tetragonal Ca$_{2}$VO$_{3}$F (space group P4/nmm) by r2SCAN meta-GGA -> magnetic moment 0.0 Bohr magnetons per atom
orthorhombic HfTa$_{3}$Se$_{5}$O$_{3}$ (space group Pmm2) by r2SCAN meta-GGA -> density of states within about 0.4 eV of the Fermi energy 0.256 states/eV per atom
monoclinic PbHf$_{2}$SiO$_{8}$ (space group Pm) by r2SCAN meta-GGA -> avg. NN distance at the Pb site (6 neighbors) 2.149 Å
hexagonal InGaS$_{2}$ (space group P-6m2), at 1 GPa by PET-MAD-S 1.6+D3(BJ) (machine-learned potential) -> V/N 23 Å³/atom
OsFeNi6 (space group C2/m), +3% biaxial strain in the (001) plane, other dimensions held by GGA-PBE -> ⟨d$_{NN}$⟩ 2.539 Å, distance from osmium to the closest atom in its first coordination shell 2.542 Å, d$_{max}$ from Os to its first coordination shell 2.605 Å
TiVSiGe (space group Pm), +1.6% biaxial strain in the (010) plane, other dimensions held by DFT-LDA -> density of states within about 0.2 eV of the Fermi energy 0.674 states/eV per atom, average Fermi velocity 3.273 10⁵ m/s
tetragonal Be$_{3}$ZnO$_{4}$ (space group I-42m) by MACE-MPA-0 (machine-learned potential) -> stiffness matrix element C44 143.8 GPa, ν (Hill average) 0.262, longitudinal sound velocity v$_{l}$ (polycrystalline) 8.918 km/s, S-wave velocity of the polycrystalline material 5.063 km/s, θ$_{D}$ from elastic constants 832.0 K
LaMnO3 (space group Pnma), +0.8% biaxial strain in the (001) plane by r2SCAN meta-GGA -> V/N 12 Å³/atom; vs expt.: unstrained LaMnO3 (Pnma): volume = 12.24 Å³/atom (298 K, diffraction)
rhombohedral HfZrMo$_{4}$N$_{6}$ (space group R3), -0.8% biaxial strain in the (0001) plane by BLYP -> density of states within about 0.4 eV of the Fermi energy 0.406 states/eV per atom
MgTiO3 (space group Pm-3m) by GGA-PBE -> V/N 11 Å³/atom; vs expt.: MgTiO3 (R-3): volume = 10.25 Å³/atom (diffraction)
xanthoconite (silver thioarsenite), -3% uniaxial strain along [001] by PBE+D3 -> calculated minimum direct band gap 1.784 eV; vs expt.: unstrained Ag3AsS3 (R3c): smallest direct gap = 2.17 eV (optical absorption)
fluorite-type mercuric fluoride, at 10 GPa by DFT-LDA -> calculated minimum direct band gap 1.027 eV
LuGa2AlO6 (space group R3) by MACE-MPA-0+D3(BJ) (machine-learned potential) (remark: without LO-TO splitting) -> ω$_{max}$(Γ) 685 cm⁻¹
monoclinic Pt$_{8}$Ge$_{3}$Si$_{5}$ (space group Pm), +2% uniaxial strain along [100] by r2SCAN meta-GGA -> d$_{max}$ from Ge to its first coordination shell 2.962 Å, average lateral strain -0.698 %
rhombohedral Sn$_{2}$BiTaO$_{6}$ (space group R-3) by GGA-PBEsol -> hole effective mass (harmonic mean over directions) 0.542 m_e
R8 Si (space group R-3), +2% biaxial strain in the (0001) plane by PET-MAD-S 1.6 (machine-learned potential) (remark: without LO-TO splitting) -> ω$_{max}$(Γ) 454 cm⁻¹; vs expt.: unstrained Si (diamond, Fd-3m): highest zone-centre phonon = 519.5 cm⁻¹ (Raman)
rhombohedral GeSc$_{2}$Te$_{4}$ (space group R-3m) by GGA-PBEsol (remark: doubtful) -> density of states within about 0.2 eV of the Fermi energy 0.945 states/eV per atom
hexagonal GaAlB$_{2}$N$_{4}$ (space group P-6m2), at 1 GPa by PBE+D3(BJ) -> lattice parameter a 2.905 Å, lattice constant c 12.04 Å, density ρ 3.289 g/cm³, ⟨d$_{NN}$⟩ 1.677 Å, distance from aluminum to the closest atom in its first coordination shell 1.677 Å, d$_{max}$ from Al to its first coordination shell 1.677 Å
Ni3AuCu2Sn2 (space group Pm), -1.2% biaxial strain in the (001) plane by revPBE -> V/N 15 Å³/atom
trigonal InGaSeTe (space group P-3m1), -1% biaxial strain in the (0001) plane by MACE-MPA-0+D3(BJ) (machine-learned potential) (remark: without LO-TO splitting) -> ω$_{max}$(Γ) 254 cm⁻¹
ZrTiNbN3 (space group Imm2), +1.6% biaxial strain in the (001) plane by RPBE -> density of states within about 0.2 eV of the Fermi energy 0.430 states/eV per atom, total energy per atom referenced to zero strain 8.617 meV/atom, average in-plane stress (tensile positive) 7.300 GPa
monoclinic Ga$_{3}$AlO$_{6}$ (space group Cm), +1.2% uniaxial strain along [100] by GFN1-xTB (tight binding) -> V/N 11 Å³/atom
trigonal TiYO$_{3}$ (space group P3m1) by GGA-PBE -> magnetic moment 0.2 Bohr magnetons per atom; vs expt.: TiYO3 (orthorhombic GdFeO3-type perovskite, Pnma): saturation moment per atom = 0.16 μB (single crystal, magnetometry)
CdZn7S6Te2 (space group P3m1), +1.5% biaxial strain in the (11-20) plane by Stillinger-Weber (force field) -> V/N 23 Å³/atom
tetragonal VWO$_{5}$ (space group I4mm) by DFT-LDA -> V/N 16 Å³/atom
tetragonal Sr$_{2}$TiRuO$_{6}$ (space group I4/m), -1.5% uniaxial strain along [001] by GGA-PBE -> density of states within about 0.2 eV of the Fermi energy 0.261 states/eV per atom, spin polarization P close to the Fermi level -58.61 %, maximum spin magnetic moment on a single atom 1.273 μB
tetragonal MgPd$_{6}$Au (space group P4/mmm), +3% biaxial strain in the (110) plane by GGA-PBEsol -> density of states within about 0.2 eV of the Fermi energy 1.044 states/eV per atom, total energy per atom referenced to zero strain 21.38 meV/atom, average in-plane stress (tensile positive) 7.562 GPa
rhombohedral Mg$_{2}$AsI (space group R3m), -1.5% uniaxial strain along [11-20] by GW (G0W0@PBEsol) -> calculated bandgap 1.5 eV
monoclinic Pt$_{2}$NiPdGe$_{2}$Si$_{2}$ (space group Pm) by r2SCAN meta-GGA -> density of states within about 0.2 eV of the Fermi energy 0.275 states/eV per atom
RuO2 (space group P42/mnm), +2.4% biaxial strain in the (001) plane by GGA-PBEsol -> density of states within about 0.2 eV of the Fermi energy 0.697 states/eV per atom, total energy per atom referenced to zero strain 13.95 meV/atom, average in-plane stress (tensile positive) 8.802 GPa
trigonal Hg$_{2}$SSe (space group P3m1), +1% uniaxial strain along [0001] by Stillinger-Weber (force field) -> lowest zone-centre optic mode frequency (negative when imaginary) 49.97 cm⁻¹
cubic LiCaSnNbO$_{6}$ (space group F-43m) by GGA-PBEsol -> density ρ 4.691 g/cm³, ⟨d$_{NN}$⟩ 2.132 Å, lattice parameter a 7.949 Å, avg. NN distance at the Sn site (6 neighbors) 2.020 Å